{"compound": "BiGdO₃", "space_group": "R3̄, rhombohedral", "method": "HSE06", "calculated VBM–CBM gap [eV]": 3.89, "experiment": "BiGdO3 (fluorite-type cubic, Fm-3m): band gap = 2.25 eV (powder, UV-Vis diffuse reflectance)"}
{"compound": "zinc blende ruthenium mononitride", "method": "r2SCAN", "mass density [g/cc]": 8.25, "energy above the lowest-energy combination of other phases [meV atom⁻¹]": 169, "cohesive energy Ec [eV atom⁻¹]": 5.37, "density of states at the Fermi level [per eV per atom]": 0.53}
{"compound": "Ni₇Ba₃C₂", "space_group": "R3̄m, rhombohedral", "method": "r2SCAN", "mass density [g/cc]": 7.62, "energy above the lowest-energy combination of other phases [meV atom⁻¹]": 195, "cohesive energy Ec [eV atom⁻¹]": 4.36, "density of states at the Fermi level [per eV per atom]": 0.25}
{"compound": "TiMnSn4", "space_group": "P6222", "system": "(0001) surface", "method": "r2SCAN", "γ_surf [J m⁻²]": 0.74}
{"compound": "Fe3Ir8", "space_group": "C2/m", "system": "(112) surface", "method": "r2SCAN+rVV10", "E_vac − EF [eV]": 5.10}
{"compound": "β-Sn₃Co", "method": "r2SCAN+DMFT at 600 K with a fixed double counting, paramagnetic", "energy gap from paramagnetic DMFT [eV]": 0.0, "ratio of the DMFT effective mass to the band mass": 1.26, "DMFT Sommerfeld coefficient Cel/T per formula unit [mJ/(mol K²)]": 5.4, "largest unscreened (instantaneous) local moment along one axis within DMFT [μ_B]": 1.38, "maximum persistent local moment μ_loc (one Cartesian component, paramagnetic DMFT) [μ_B]": 0.16, "experiment": "Sn3Co (phase not stated): band gap = 0 eV (metallic, no gap)"}
{"compound": "tetragonal TlInSe2", "space_group": "I4/mcm", "method": "a learned potential, quasi-harmonic to first order, on a structure that the potential relaxed and DFT didn't", "αL (directional avg., 300 K, ML potential) [10⁻⁶/K]": 25.6, "thermodynamic Grüneisen parameter at 300 K computed with a machine-learned interatomic potential": 1.71, "thermal pressure coefficient at 300 K from a machine-learning potential [MPa/K]": 2.54, "axial thermal expansivity along a at T = 300 K using a machine-learned force field [10⁻⁶/K]": 30.0, "linear thermal expansion coefficient along the b axis at 300 K from a machine-learned potential [10⁻⁶/K]": 30.0, "αc (300 K, MLIP) [10⁻⁶/K]": 16.9, "experiment": "linear thermal expansion coefficient = 9.65 10⁻⁶/K (TlSe type, polycrystal, 290 K, one third of volume expansion coefficient), linear thermal expansion coefficient = 4 10⁻⁶/K (single crystal, along c, 290 K, capacitance dilatometry)"}
{"compound": "Bi2VO5", "space_group": "C2/c", "method": "r2SCAN+U", "calculated VBM–CBM gap [eV]": 1.29}